Relaxed structures from a DFT study of interstitial Pt in SrBi2Ta2O9 (Cmc21)

They can include metastable forms and reference structures, such as a clean host or a free molecule. Learned potentials proposed many of the starting structures, and made any amorphous part.

A periodic cell (Bi16O72PtSr8Ta16, charge +2), relaxed in HSE06 with forces of up to 0.19 eV/Å left:
113
Lattice="0 0 -11.1166 0 11.1055 -5.5583 12.5713 -2.7764 0" pbc="T T T"
O 10.409 8.389 -15.496
O 1.701 8.376 -15.419
O 6.284 8.441 -15.113
O 0.012 6.74 -14.098
O 3.929 7.339 -14.146
Ta 10.489 4.2 -14.025
O 8.645 4.545 -13.968
Ta 2.094 6.972 -13.995
Sr 0.005 9.721 -14.029
Bi 7.478 6.715 -13.483
Bi 5.064 9.556 -13.493
O 10.525 2.732 -12.707
O 2.077 5.518 -12.711
O 10.436 8.283 -12.73
O 1.665 2.743 -12.646
O 10.911 5.523 -12.635
O 1.709 8.315 -12.624
O 6.041 5.522 -12.439
O 6.111 2.75 -12.345
O 6.281 8.245 -12.316
O 8.675 1.055 -11.364
O 3.857 3.736 -11.359
O 0.01 4.403 -11.3
O 8.691 6.476 -11.344
O 12.541 7.226 -11.285
O 3.947 9.446 -11.301
Ta 10.538 1.35 -11.238
Sr 0.014 1.36 -11.215
Ta 2.064 4.163 -11.217
Sr 0.041 6.93 -11.241
Ta 10.589 7.015 -11.244
Ta 2.113 9.73 -11.221
Pt 6.187 4.219 -10.945
Bi 8.748 4.341 -10.949
Bi 7.551 -1.226 -10.674
Bi 4.953 7.225 -10.718
Bi 4.901 1.371 -10.616
O 2.071 0.06 -9.951
O 10.901 0.016 -9.871
O 10.548 2.788 -9.911
O 2.104 5.623 -9.925
O 10.899 5.576 -9.906
O 1.682 8.379 -9.868
O 10.417 8.409 -9.938
O 1.674 2.813 -9.842
O 6.112 2.809 -9.555
O 6.04 5.67 -9.56
O 6.273 8.454 -9.556
O 6.266 0.064 -9.525
O 8.743 4.536 -8.775
O 8.64 -0.954 -8.575
O 12.54 -1.644 -8.526
Ta 10.479 -1.35 -8.455
O 3.905 1.637 -8.546
O 0 6.708 -8.523
O 3.917 7.407 -8.52
Ta 2.041 1.396 -8.442
Sr 0.013 4.175 -8.432
Ta 10.607 4.177 -8.377
Ta 2.112 6.974 -8.444
Sr 0.017 9.751 -8.422
Bi 7.453 6.696 -8.001
Bi 7.57 1.203 -7.895
Bi 4.953 3.931 -7.861
Bi 5.031 9.519 -7.901
O 2.026 -0.058 -7.155
O 2.107 5.513 -7.162
O 10.472 8.282 -7.173
O 10.881 -0.027 -7.085
O 1.697 2.747 -7.083
O 10.463 2.741 -7.139
O 10.893 5.529 -7.076
O 1.661 8.297 -7.077
O 6.326 -0.123 -6.766
O 6.264 2.632 -6.757
O 6.301 5.344 -6.812
O 6.273 8.177 -6.796
O 8.631 6.545 -5.866
O 8.652 1.026 -5.825
O 12.564 1.646 -5.758
O 3.91 3.781 -5.75
O 3.919 9.361 -5.783
Sr 0.023 1.426 -5.656
Ta 2.074 4.175 -5.661
Ta 10.442 6.959 -5.668
O 12.547 7.18 -5.722
Ta 2.067 9.707 -5.674
Ta 10.491 1.374 -5.65
Sr 0.019 6.95 -5.616
Bi 5.034 1.484 -5.172
Bi 7.486 4.331 -5.18
Bi 7.534 -1.21 -5.14
Bi 5.006 7.151 -5.13
O 2.061 0.071 -4.383
O 10.467 2.828 -4.364
O 2.093 5.617 -4.371
O 10.882 0.043 -4.302
O 1.667 2.835 -4.298
O 10.828 5.59 -4.311
O 6.32 0.131 -4.003
O 6.202 2.903 -4.036
O 6.28 5.664 -4.036
O 12.552 -1.627 -2.986
O 3.901 1.776 -3.033
Ta 10.483 -1.357 -2.877
O 8.652 -0.902 -2.944
Ta 2.046 1.414 -2.888
Sr 0.008 4.212 -2.881
Bi 4.848 3.894 -2.601
Bi 7.56 1.161 -2.314
O 2.066 -0.049 -1.61
O 10.921 -0.039 -1.517
O 6.298 -0.103 -1.175

A periodic cell (Bi16O72PtSr8Ta16, charge +4, net moment 2 μB), relaxed in HSE06 with forces of up to 0.13 eV/Å left:
113
Lattice="0 0 -11.1166 0 11.1055 -5.5583 12.5713 -2.7764 0" pbc="T T T"
O 10.414 8.44 -15.521
O 1.688 8.381 -15.422
O 6.296 8.398 -15.076
O 3.927 7.343 -14.163
O 8.616 4.508 -14.075
O 0.007 6.753 -14.092
Ta 10.467 4.195 -14.028
Ta 2.084 6.978 -13.989
Sr 0.01 9.721 -14.015
Bi 7.444 6.706 -13.49
Bi 5.084 9.556 -13.536
O 10.426 8.27 -12.761
O 10.497 2.723 -12.73
O 2.083 5.526 -12.713
O 1.77 2.767 -12.633
O 10.835 5.501 -12.624
O 1.716 8.321 -12.62
O 5.985 5.498 -12.466
O 6.058 2.788 -12.423
O 6.278 8.245 -12.309
O 8.67 1.022 -11.361
Ta 10.507 1.344 -11.26
O 3.961 3.889 -11.282
O 0.049 4.414 -11.268
O 8.658 6.498 -11.31
Ta 10.558 7.05 -11.268
O 12.513 7.185 -11.273
Sr 0.048 1.391 -11.21
Ta 2.077 4.192 -11.203
Sr 0.022 6.943 -11.238
O 3.945 9.4 -11.231
Ta 2.104 9.72 -11.209
Pt 6.062 4.192 -11.012
Bi 8.792 4.403 -10.787
Bi 7.549 -1.258 -10.683
Bi 4.902 7.312 -10.735
Bi 4.851 1.256 -10.574
O 10.438 2.901 -10.019
O 10.434 8.435 -9.95
O 2.06 0.054 -9.948
O 10.775 5.544 -9.933
O 2.104 5.645 -9.923
O 1.662 8.38 -9.859
O 10.902 0.084 -9.841
O 1.745 2.816 -9.848
O 6.092 2.773 -9.687
O 5.985 5.52 -9.654
O 6.262 8.442 -9.553
O 6.227 -0.004 -9.506
O 8.706 4.512 -8.68
O 8.647 -0.944 -8.564
O 12.545 3.933 -8.555
O 12.554 -1.628 -8.54
Ta 10.49 -1.32 -8.454
O 3.93 1.563 -8.548
O 3.921 7.413 -8.527
Ta 2.047 1.389 -8.431
Sr 0.052 4.171 -8.428
Ta 2.114 6.99 -8.44
Sr 0.008 9.771 -8.429
Ta 10.618 4.172 -8.333
Bi 7.624 1.173 -7.867
Bi 5.042 9.533 -7.888
Bi 4.991 3.946 -7.798
Bi 7.535 6.754 -7.821
O 10.485 2.682 -7.193
O 2.084 5.531 -7.167
O 10.475 8.276 -7.201
O 2.014 -0.06 -7.132
O 10.902 -0.048 -7.061
O 1.725 2.746 -7.086
O 10.892 5.519 -7.061
O 1.644 8.309 -7.077
O 6.293 2.614 -6.78
O 6.292 5.375 -6.795
O 6.339 -0.133 -6.746
O 6.307 8.225 -6.74
O 8.632 6.607 -5.904
O 8.663 1.032 -5.845
O 3.937 3.841 -5.819
O 0.014 4.412 -5.763
O 3.929 9.382 -5.756
Ta 2.072 4.187 -5.664
O 12.521 7.199 -5.73
Ta 2.081 9.704 -5.67
Sr 0.048 1.425 -5.642
Ta 10.507 1.367 -5.642
Sr 0.029 6.948 -5.591
Ta 10.492 6.991 -5.647
Bi 5.074 1.396 -5.238
Bi 7.539 -1.266 -5.137
Bi 7.512 4.288 -5.131
Bi 4.985 7.117 -5.099
O 2.037 0.064 -4.376
O 10.489 2.854 -4.408
O 2.102 5.619 -4.371
O 10.889 0.057 -4.288
O 1.713 2.847 -4.299
O 10.815 5.624 -4.299
O 6.198 2.87 -4.087
O 6.328 0.101 -4.006
O 6.261 5.632 -4.032
O 3.924 1.74 -3.072
O 0.002 1.193 -2.963
Ta 10.488 -1.352 -2.875
O 8.656 -0.894 -2.927
Ta 2.062 1.406 -2.885
Sr 0.036 4.214 -2.871
Bi 4.801 3.833 -2.729
Bi 7.556 1.148 -2.326
O 2.067 -0.045 -1.602
O 10.935 -0.025 -1.506
O 6.302 -0.095 -1.162

A periodic cell (Bi16O72PtSr8Ta16, charge +5, net moment 3 μB), relaxed in HSE06 with forces of up to 0.17 eV/Å left:
113
Lattice="0 0 -11.1166 0 11.1055 -5.5583 12.5713 -2.7764 0" pbc="T T T"
O 10.431 8.452 -15.523
O 1.685 8.384 -15.42
O 6.292 8.386 -15.072
O 3.923 7.337 -14.166
O 12.568 3.978 -14.088
O 8.612 4.528 -14.093
Ta 10.466 4.189 -14.027
Ta 2.078 6.982 -13.983
Sr 0.009 9.717 -14.007
Bi 5.087 9.578 -13.574
Bi 7.433 6.71 -13.49
O 10.441 8.263 -12.773
O 10.475 2.715 -12.731
O 2.083 5.53 -12.706
O 1.759 2.764 -12.63
O 10.821 5.488 -12.613
O 1.713 8.322 -12.614
O 5.921 5.535 -12.465
O 6.092 2.895 -12.443
O 6.274 8.271 -12.31
O 8.682 0.978 -11.364
Ta 10.515 1.334 -11.257
O 3.941 3.863 -11.256
O 0.043 4.411 -11.277
O 8.644 6.519 -11.339
Ta 10.541 7.06 -11.276
O 12.513 7.176 -11.263
Sr 0.058 1.389 -11.203
Ta 2.063 4.191 -11.201
Sr 0.024 6.942 -11.227
O 3.937 9.368 -11.21
Ta 2.075 9.725 -11.201
Pt 6.035 4.184 -11.057
Bi 8.852 4.405 -10.805
Bi 4.886 7.408 -10.768
Bi 7.55 -1.255 -10.693
Bi 4.819 1.253 -10.54
O 10.446 2.891 -10.019
O 10.74 5.529 -9.951
O 10.425 8.438 -9.957
O 2.074 0.054 -9.95
O 2.079 5.642 -9.916
O 1.66 8.379 -9.852
O 10.915 0.083 -9.83
O 1.735 2.815 -9.842
O 6.107 2.759 -9.735
O 5.969 5.448 -9.735
O 6.266 8.456 -9.56
O 6.213 -0.019 -9.505
O 8.692 4.497 -8.697
O 3.935 1.565 -8.551
Ta 10.486 -1.31 -8.453
O 8.649 -0.945 -8.543
O 0.002 1.143 -8.528
O 12.53 3.952 -8.539
O 3.927 7.398 -8.544
Ta 2.029 1.389 -8.425
Sr 0.055 4.183 -8.423
Ta 2.12 6.987 -8.437
Sr 0.008 9.757 -8.42
Ta 10.601 4.164 -8.32
Bi 7.634 1.178 -7.862
Bi 5.056 9.548 -7.889
Bi 7.573 6.782 -7.751
Bi 4.972 3.926 -7.744
O 10.472 2.67 -7.194
O 2.091 5.531 -7.159
O 10.453 8.262 -7.209
O 2.027 -0.063 -7.126
O 10.913 -0.052 -7.054
O 1.743 2.748 -7.078
O 10.86 5.517 -7.052
O 1.659 8.31 -7.072
O 6.345 -0.141 -6.751
O 6.289 2.6 -6.773
O 6.299 5.38 -6.803
O 6.318 8.239 -6.727
O 8.621 6.626 -5.863
O 8.661 1.022 -5.847
O 3.944 3.848 -5.776
O 0.014 4.416 -5.761
Ta 2.059 4.19 -5.654
O 12.519 7.198 -5.737
O 3.943 9.372 -5.74
Ta 2.095 9.702 -5.668
Sr 0.049 1.424 -5.636
Ta 10.508 1.363 -5.637
Sr 0.029 6.954 -5.593
Ta 10.509 6.995 -5.633
Bi 7.552 -1.277 -5.173
Bi 5.075 1.373 -5.22
Bi 7.532 4.28 -5.13
Bi 4.965 7.133 -5.1
O 2.041 0.066 -4.373
O 10.48 2.857 -4.412
O 2.096 5.618 -4.362
O 10.893 0.06 -4.284
O 1.703 2.847 -4.292
O 10.816 5.632 -4.292
O 6.204 2.869 -4.099
O 6.348 0.087 -4.012
O 6.226 5.588 -4.024
O 3.93 1.764 -3.083
O 12.565 -1.598 -2.96
Ta 10.518 -1.362 -2.869
O 8.669 -0.868 -2.911
Ta 2.081 1.413 -2.878
Sr 0.036 4.216 -2.867
Bi 4.815 3.919 -2.84
Bi 7.631 1.065 -2.361
O 2.08 -0.044 -1.6
O 10.947 -0.035 -1.5
O 6.326 -0.107 -1.181

A periodic cell (Bi16O72PtSr8Ta16, charge +4), relaxed in DD-RSH-CAM with forces of up to 0.11 eV/Å left:
113
Lattice="0 0 -11.1166 0 11.1055 -5.5583 12.5713 -2.7764 0" pbc="T T T"
O 10.479 8.342 -15.487
O 1.708 8.331 -15.449
O 6.22 8.536 -15.191
O 8.654 4.533 -14.151
O 3.907 7.308 -14.152
O 12.567 3.939 -14.105
Ta 10.504 4.167 -14.018
Ta 2.08 6.949 -14.018
Sr 12.536 6.929 -14.04
Bi 5.128 9.729 -13.669
Bi 5.088 3.992 -13.458
Bi 7.605 6.676 -13.512
O 10.529 2.739 -12.694
O 1.801 2.775 -12.676
O 10.869 5.536 -12.671
O 1.688 8.309 -12.671
O 10.534 8.299 -12.697
O 2.093 5.549 -12.635
O 6.254 8.234 -12.537
O 6.375 5.378 -12.419
O 6.208 2.617 -12.257
O 8.645 6.546 -11.356
O 3.937 9.408 -11.439
Sr 12.535 -1.448 -11.264
O 8.657 1.011 -11.344
Ta 1.967 4.079 -11.309
Sr 12.543 4.185 -11.269
O 0.06 4.423 -11.256
Ta 2.018 9.708 -11.281
O 0.036 9.905 -11.277
Ta 10.475 1.369 -11.235
Ta 10.459 6.925 -11.24
O 3.969 3.912 -11.034
Bi 4.982 7.61 -11.049
Bi 7.572 -1.216 -10.681
Bi 7.495 4.367 -10.669
Bi 5.018 1.618 -10.629
O 2.172 0.031 -9.879
O 10.904 0.007 -9.905
O 1.664 2.734 -9.925
O 10.516 2.787 -9.92
O 10.872 5.574 -9.897
O 1.826 8.305 -9.906
O 10.522 8.354 -9.915
O 2.191 5.442 -9.785
O 6.198 8.571 -9.692
O 6.327 0.138 -9.565
Pt 4.17 5.355 -9.619
O 6.161 5.628 -9.623
O 6.215 2.927 -9.445
O 8.678 -0.988 -8.588
O 0.024 1.13 -8.551
O 8.661 4.524 -8.605
O 0.031 6.729 -8.646
Ta 10.502 -1.381 -8.47
Sr 12.536 1.424 -8.48
O 3.905 1.961 -8.457
Ta 10.476 4.191 -8.481
O 3.915 6.964 -8.451
Sr 12.54 6.99 -8.472
Ta 1.995 1.437 -8.44
Ta 1.961 7.012 -8.378
Bi 7.661 1.139 -7.862
Bi 7.441 6.673 -7.872
Bi 5.048 3.689 -7.763
Bi 5.039 9.52 -7.796
O 10.573 2.752 -7.151
O 2.069 0.001 -7.129
O 10.903 -0.022 -7.124
O 1.602 2.778 -7.12
O 10.922 5.525 -7.127
O 1.872 5.579 -7.068
O 10.571 8.31 -7.145
O 1.689 8.357 -7.115
O 6.249 5.228 -6.874
O 6.407 -0.191 -6.83
O 6.237 8.125 -6.794
O 6.294 2.522 -6.691
O 3.878 3.835 -6.058
O 8.649 6.556 -5.913
O 8.68 1.009 -5.828
O 3.904 9.329 -5.816
Sr 12.541 -1.41 -5.671
Ta 10.514 1.381 -5.688
Ta 1.999 4.169 -5.689
O 0.005 4.358 -5.661
Ta 10.481 6.915 -5.702
O 0.018 9.931 -5.696
Sr 12.541 4.163 -5.643
Ta 2.065 9.745 -5.627
Bi 7.631 -1.147 -5.078
Bi 7.526 4.311 -5.075
Bi 4.958 7.145 -5.063
Bi 5.027 1.47 -4.983
O 2.083 -0.007 -4.354
O 1.779 2.775 -4.351
O 10.492 2.793 -4.362
O 10.864 0.009 -4.339
O 2.104 5.532 -4.319
O 10.841 5.565 -4.343
O 6.396 0.195 -3.997
O 6.188 2.973 -3.955
O 6.318 5.705 -4.024
O 8.678 -0.984 -2.987
O 0.037 1.216 -2.98
Sr 12.558 1.391 -2.952
O 3.945 1.657 -3.013
Ta 10.51 -1.362 -2.899
Ta 2.091 1.337 -2.943
Bi 7.554 1.19 -2.261
O 2.044 -0.013 -1.557
O 10.919 0 -1.544
O 6.319 -0.183 -1.214

A periodic cell (Bi16O72PtSr8Ta16, charge +2), relaxed in DD-RSH-CAM with forces of up to 0.16 eV/Å left:
113
Lattice="0 0 -11.1166 0 11.1055 -5.5583 12.5713 -2.7764 0" pbc="T T T"
O 10.461 8.366 -15.485
O 1.688 8.364 -15.445
O 6.25 8.463 -15.093
O 3.898 7.328 -14.162
O 8.667 4.54 -14.057
O 0.01 6.757 -14.113
Ta 10.507 4.201 -14.037
Ta 2.067 6.973 -14.001
Sr 0.003 9.727 -14.048
Bi 7.451 6.741 -13.431
Bi 5.054 9.565 -13.428
O 1.64 2.756 -12.671
O 10.539 2.753 -12.71
O 2.028 5.541 -12.704
O 10.899 5.535 -12.666
O 10.471 8.307 -12.717
O 1.697 8.331 -12.649
O 6.08 5.518 -12.413
O 6.127 2.762 -12.326
O 6.252 8.236 -12.309
O 8.701 1.037 -11.392
O 3.822 3.751 -11.422
O 12.569 1.62 -11.312
O 8.716 6.473 -11.34
Sr 0.039 6.932 -11.257
Ta 10.598 7.026 -11.254
O 12.538 7.21 -11.288
O 3.919 9.463 -11.335
Sr 0.012 1.354 -11.234
Ta 10.555 1.353 -11.248
Ta 2.04 4.162 -11.227
Ta 2.097 9.731 -11.23
Pt 6.198 4.225 -10.921
Bi 8.764 4.359 -10.924
Bi 4.964 7.205 -10.655
Bi 7.544 -1.238 -10.607
Bi 4.907 1.369 -10.534
O 2.026 0.034 -9.945
O 10.904 0.009 -9.891
O 1.67 2.804 -9.868
O 10.55 2.785 -9.928
O 2.071 5.6 -9.92
O 10.89 5.551 -9.947
O 1.681 8.37 -9.892
O 10.448 8.386 -9.921
O 6.249 8.481 -9.553
O 6.284 0.076 -9.511
O 6.088 2.825 -9.534
O 6.063 5.684 -9.548
O 8.769 4.52 -8.793
O 8.662 -0.985 -8.598
O 3.879 1.595 -8.587
O 12.569 3.946 -8.556
O 12.547 -1.627 -8.54
Ta 10.494 -1.346 -8.467
Ta 2.014 1.392 -8.45
Ta 2.091 6.972 -8.455
O 3.893 7.383 -8.546
Sr 0.019 4.18 -8.443
Ta 10.622 4.177 -8.383
Sr 0.018 9.757 -8.445
Bi 7.458 6.692 -7.924
Bi 7.563 1.216 -7.834
Bi 4.99 3.95 -7.814
Bi 5.028 9.506 -7.84
O 2.058 5.536 -7.154
O 10.51 8.312 -7.16
O 1.987 -0.034 -7.143
O 10.885 -0.019 -7.112
O 1.701 2.757 -7.109
O 10.51 2.755 -7.141
O 10.901 5.543 -7.107
O 1.654 8.308 -7.106
O 6.35 -0.149 -6.753
O 6.223 2.574 -6.758
O 6.348 5.297 -6.8
O 6.232 8.125 -6.791
O 8.677 1.048 -5.85
O 8.662 6.567 -5.885
O 12.563 1.619 -5.772
O 3.891 3.816 -5.777
O 3.893 9.364 -5.805
Sr 0.029 1.426 -5.672
Ta 10.513 1.373 -5.659
Ta 2.067 4.176 -5.669
Ta 10.47 6.96 -5.677
O 12.549 7.166 -5.748
Ta 2.047 9.706 -5.684
Sr 0.024 6.939 -5.634
Bi 7.521 -1.214 -5.091
Bi 5.051 1.5 -5.128
Bi 7.508 4.342 -5.068
Bi 4.994 7.145 -5.051
O 2.04 0.055 -4.371
O 10.511 2.811 -4.366
O 2.053 5.6 -4.366
O 10.882 0.029 -4.329
O 1.671 2.823 -4.323
O 10.849 5.578 -4.343
O 6.347 0.162 -4.014
O 6.166 2.943 -4.037
O 6.33 5.729 -4.025
O 12.553 -1.61 -3.004
O 8.676 -0.895 -2.956
O 3.882 1.794 -3.008
Ta 10.502 -1.353 -2.884
Ta 2.031 1.416 -2.895
Sr 0.009 4.217 -2.903
Bi 4.823 3.847 -2.514
Bi 7.58 1.117 -2.261
O 2.031 -0.028 -1.603
O 10.933 -0.022 -1.545
O 6.334 -0.161 -1.181

A periodic cell (Bi16O72PtSr8Ta16, charge +4), relaxed in r2SCAN with forces of up to 0.18 eV/Å left:
113
Lattice="0 0 -11.1166 0 11.1055 -5.5583 12.5713 -2.7764 0" pbc="T T T"
O 10.434 8.372 -15.492
O 1.74 8.346 -15.406
O 6.299 8.435 -15.188
O 8.601 4.529 -14.087
O -0.001 6.701 -14.077
O 3.983 7.304 -14.101
Ta 10.467 4.167 -14.001
Sr 12.541 6.918 -14.012
Ta 2.131 6.952 -14.008
Bi 5.102 9.716 -13.742
Bi 5.078 4.05 -13.604
Bi 7.609 6.72 -13.637
O 10.476 2.706 -12.699
O 10.489 8.271 -12.705
O 1.807 2.742 -12.639
O 2.146 5.524 -12.644
O 10.853 5.519 -12.626
O 1.717 8.287 -12.632
O 6.389 8.339 -12.514
O 6.288 5.499 -12.41
O 6.274 2.723 -12.282
O 3.988 9.387 -11.397
O 8.581 1.02 -11.312
Ta 1.974 4.086 -11.301
O 0.048 4.428 -11.255
O 8.585 6.555 -11.342
Ta 2.055 9.703 -11.269
O 0.038 9.915 -11.254
Sr 12.534 -1.438 -11.244
Ta 10.415 1.367 -11.223
Sr 12.542 4.19 -11.243
Ta 10.419 6.924 -11.232
Bi 5.047 7.501 -11.137
O 3.995 3.909 -11.041
Bi 7.561 -1.263 -10.82
Bi 5.032 1.605 -10.753
Bi 7.496 4.35 -10.821
O 10.879 0.026 -9.865
O 2.237 0.066 -9.888
O 1.681 2.763 -9.876
O 10.461 2.819 -9.924
O 10.841 5.589 -9.855
O 1.827 8.322 -9.862
O 10.467 8.38 -9.922
O 2.173 5.495 -9.811
O 6.264 8.454 -9.667
O 6.288 0.08 -9.58
Pt 4.175 5.389 -9.626
O 6.185 5.623 -9.631
O 6.296 2.863 -9.468
O 0.02 6.725 -8.598
Ta 10.463 -1.379 -8.459
O 8.618 -0.997 -8.548
O 0.023 1.115 -8.531
Sr 12.533 1.417 -8.451
Ta 10.421 4.196 -8.462
O 8.59 4.544 -8.549
Ta 2.024 1.432 -8.428
O 3.951 1.902 -8.417
Ta 1.967 7.019 -8.363
O 3.959 7.025 -8.418
Sr 12.541 6.986 -8.45
Bi 7.66 1.148 -7.969
Bi 7.476 6.711 -7.988
Bi 5.034 9.547 -7.943
Bi 5.068 3.709 -7.793
O 10.513 2.724 -7.158
O 10.519 8.274 -7.15
O 2.115 -0.038 -7.14
O 10.883 -0.038 -7.084
O 1.627 2.763 -7.077
O 1.935 5.54 -7.081
O 10.899 5.51 -7.081
O 1.696 8.342 -7.063
O 6.314 -0.104 -6.815
O 6.226 5.336 -6.839
O 6.298 8.214 -6.803
O 6.39 2.594 -6.663
O 3.936 3.803 -5.968
O 8.595 6.557 -5.853
O 8.621 0.997 -5.792
O 3.959 9.314 -5.792
Ta 10.473 1.379 -5.676
Ta 2.033 4.163 -5.671
Ta 10.445 6.912 -5.683
O 0.026 9.944 -5.663
Sr 12.541 -1.411 -5.643
Sr 12.544 4.168 -5.614
O -0.001 4.375 -5.635
Ta 2.106 9.748 -5.614
Bi 7.623 -1.18 -5.196
Bi 7.566 4.284 -5.189
Bi 4.965 7.128 -5.189
Bi 5.023 1.438 -5.097
O 2.134 0.02 -4.367
O 10.434 2.822 -4.368
O 10.834 0.024 -4.298
O 1.787 2.789 -4.304
O 2.159 5.561 -4.323
O 10.819 5.58 -4.296
O 6.311 0.084 -3.986
O 6.282 2.874 -3.966
O 6.255 5.609 -4.026
O 0.033 1.198 -2.954
O 3.998 1.675 -2.992
Ta 10.464 -1.364 -2.886
O 8.612 -0.991 -2.948
Ta 2.134 1.341 -2.932
Sr 12.553 1.383 -2.925
Bi 7.545 1.22 -2.391
O 2.099 -0.048 -1.567
O 10.883 -0.02 -1.503
O 6.242 -0.095 -1.219
